We ran hybrid DFT (HSE06) on rhombohedral Cs₃PS₃ (space group R3m, No. 160) (uniaxial strain ∥ [1-100]: -0.75%) and found that its volume is 35.3 Å³ per atom.

When beta-tin is calculated with SCAN, the volume is 27.5 Å³ per atom. When it is measured, the volume is 27.05 Å³/atom (diffraction).